First-principles data

crystal  symmetry  theory  heat of formation [eV per atom]  experiment
CoPt₂Zn  Pmmm  DFT-r2SCAN  -0.36  -
TaNb₂Te₄S₂  P3m1  r2SCAN+rVV10  -0.69  -
La2TiRh4As3  P-4m2  DFT-r2SCAN  -1.06  -
FeAl  Cm  DFT-r2SCAN  -0.20  FeAl (Pm-3m): formation enthalpy -50 kJ/mol (thermochemical measurement)
SrPtP₂  P2/m  DFT-r2SCAN  -1.03  -
BaTi₃(BO₃)₄  C2  r2SCAN+U  -2.99  -
Ca₂SiSe₄  P2₁/m  r2SCAN+rVV10  -1.50  -
Ta₅Fe₆Al  Immm  DFT-r2SCAN  -0.10  -
AgInO(SO₄)  C2/c  DFT-r2SCAN  -1.33  -
La₃SnSb₂  Immm  r2SCAN+rVV10  -1.23  -
YAg₈Ga₄  I4/mmm  DFT-r2SCAN  -0.14  -
Ba₂MgZn₅  P1  DFT-r2SCAN  -0.17  -
Y₅CTe₄  I4  r2SCAN+rVV10  -1.36  -
Ba₂TmAg₅S₆  C2/m  DFT-r2SCAN  -1.24  -
Cr2PdPt9  P4/mmm  DFT-r2SCAN  -0.24  -
MnSi(BO₃)₂  R3̄  r2SCAN+U  -2.65  -
K₂H₂S  I4/mmm  DFT-r2SCAN  -0.76  -
BaAgPb₂F₈  P1̄  DFT-r2SCAN  -2.64  -
Rb₂NaPdF₆  I4/mmm  DFT-r2SCAN  -2.49  -
Ag₇PdF₁₂  R3̄  DFT-r2SCAN  -1.25  -
Ba2PtGaAl2  P4mm  DFT-r2SCAN  -0.67  -
Sc₂MnIr₃  P6₃/mmc  DFT-r2SCAN  -0.83  -
Y₄GeAsS₂  P2/m  DFT-r2SCAN  -1.90  -
C₁₇H₈AgF₃N₂O₃S  P1̄  r2SCAN+rVV10  -0.21  -
GdAuSi  P63/mmc  DFT-r2SCAN  -0.88  -
Mg₃Ag₃Ga₂  P6̄2m  DFT-r2SCAN  -0.11  -
NiCoO₃  P1̄  r2SCAN+U  -1.04  -
Tl₃BiTe  P2₁/m  r2SCAN+rVV10  -0.18  -
Y₃RhAg  C2/m  DFT-r2SCAN  -0.47  -
CsRbCuAs  Ama2  r2SCAN+rVV10  -0.42  -
Mg₂Ni  Fddd  DFT-r2SCAN  -0.12  Mg2Ni (P6222): formation enthalpy -39.57 kJ/mol (calorimetry)
Cs₂NaIrF₆  R3̄m  DFT-r2SCAN  -2.54  -